First-principles data

MS2 run on nickel(II) telluride (NiTe) (P6₃/mmc, #194), in the CrTe lattice finished: N(E) within ~0.2 eV of E_F = 0.804 states/eV per atom, spin polarisation of the electronic states near the Fermi level = -22.02 %, largest on-site spin moment = 0.779 μB
DFT-PBE run on Mn₂NiZnAl₄ (Pmmm, #47), (001) in-plane biaxial strain of -1.5% finished: N(E) within ~0.2 eV of E_F = 0.405 states/eV per atom, spin polarisation of the electronic states near the Fermi level = 0.63 %, largest on-site spin moment = 2.443 μB, E(ε) − E(0) = 1.845 meV per atom, mean in-plane stress σ_∥ (positive = tensile) = -1.764 GPa
DFT-PBE run on gallium triiodide (GaI₃), atomically thin sheet finished: VBM depth below vacuum = 6.20 eV
PBE+D3(BJ) run on TaW₃S₇Se (P3m1, #156), under biaxial strain of +3% in the (0001) plane, other dimensions fixed finished: theoretical energy band gap = 0.00 eV
DFT-PBE run on In₅P₄As (R3m, #160) (remark: doubtful: the gap is so narrow that the bands may be crossed or inverted) finished: theoretical energy band gap = 0.10 eV
DFT-PBEsol run on Ag₂Cd (I4/mmm, #139), (001) in-plane biaxial strain of +1.5% finished: theoretical energy band gap = 0.00 eV
DFT-r2SCAN run on Ta₅NbC₃ (Cm, #8), (100) in-plane biaxial strain of -2% finished: longest C bond length in the first coordination shell = 2.211 Å, strain perpendicular to the (100) plane = 1.439 %
DFT-PBEsol run on Cd4HgSe5 (P3m1), -1.2% biaxial strain in the (0001) plane finished: E(ε) − E(0) = 2.375 meV per atom, mean in-plane stress σ_∥ (positive = tensile) = -1.006 GPa
DFT-PBEsol run on L12 Ni₃Fe finished: B_0 = 227 GPa
DFT-r2SCAN run on NbWGe2Si2 (Cm), +2% biaxial strain in the (001) plane finished: N(E) within ~0.2 eV of E_F = 0.248 states/eV per atom
GFN1-xTB (tight binding) run on zincblende SiGe (F4̄3m, #216), under biaxial strain of +1.5% in the (001) plane, other dimensions fixed (remark: without LO-TO splitting) finished: highest phonon wavenumber at q = 0 (without LO–TO splitting) = 314 cm⁻¹ [experiment: Si0.5Ge0.5 (diamond-type random alloy, Fd-3m): highest zone-centre phonon = 490 cm⁻¹ (film, 300 K, Raman scattering)]
DFT-PBEsol run on NbRuCo₂ (Pmm2, #25), +0.5% uniaxial strain parallel to [100] finished: N(E) within ~0.4 eV of E_F = 1.073 states/eV per atom, E(ε) − E(0) = 0.164 meV per atom, σ (uniaxial, tension positive) = 1.113 GPa
PBE+D3(BJ) run on GeSnI₄, atomically thin sheet, -0.75% equibiaxial in-plane strain (remark: doubtful) finished: m_h* (harmonic average over directions) = 1.244 m_0
SevenNet-l3i5 (machine-learned potential) run on Sr2AsF (P4/mmm) finished: B_0 = 41 GPa
HSE06@PBE run on InHgAsS₃ (Cc, #9), (001) in-plane biaxial strain of -0.75% finished: theoretical lowest direct band-gap energy E_dir = 1.513 eV
DFT-PBEsol run on chromia (Cr₂O₃) (R3̄c, #167), -0.75% uniaxial strain parallel to [0001] finished: volume = 9.3 A^3/atom [experiment: unstrained Cr2O3 (R-3c): volume = 9.64 Å³/atom (diffraction)]
DFT-r2SCAN run on AlZr₂NbO₈ (I4̄, #82), uniaxial [001] strain of -3%, laterally clamped (remark: doubtful) finished: m_h* (harmonic average over directions) = 1.635 m_0
DFT-r2SCAN run on perovskite KZnF3 (Pm-3m), -0.75% uniaxial strain along [001] finished: ρ_calc = 4.050 g cm⁻³, average distance from each atom to its closest neighbor = 2.187 Å, distance from zinc to the closest atom in its first coordination shell = 2.010 Å, longest Zn bond length in the first coordination shell = 2.029 Å, average transverse strain = 0.214 % [experiment: unstrained KZnF3 (perovskite, Pm-3m): density = 4.02 g/cm³]
GFN1-xTB (tight binding) run on WZ gallium arsenide, -0.75% uniaxial strain parallel to [112̄0] finished: volume = 24.0 A^3/atom [experiment: unstrained GaAs (F-43m): volume = 22.59 Å³/atom (diffraction)]
DFT-PBE run on Fe₅Pt₃Ni₂ (P4/mmm, #123) (remark: doubtful: it includes the strain energy of another functional's geometry) finished: heat of formation = -0.11 eV per atom
PBEsol+U run on tetragonal PbTiO3 (P4mm) finished: relative energy vs. the R3m polymorph = -2.49 meV per atom
DFT-PBE run on ScIn₃O₆ (R3, #146), under biaxial strain of +1.6% in the (0001) plane, other dimensions fixed finished: electron band mass = 0.25 m_0
PET-MAD-S 1.6 (machine-learned potential) run on Hf₃Ti₅Si₈ (Pm, #6), (001) in-plane biaxial strain of +1% finished: E(ε) − E(0) = 2.890 meV per atom, mean in-plane stress σ_∥ (positive = tensile) = 2.920 GPa
TPSS run on MoRe (P3m1, #156) finished: N(E) within ~0.2 eV of E_F = 1.114 states/eV per atom, average Fermi velocity = 3.739 10⁵ m/s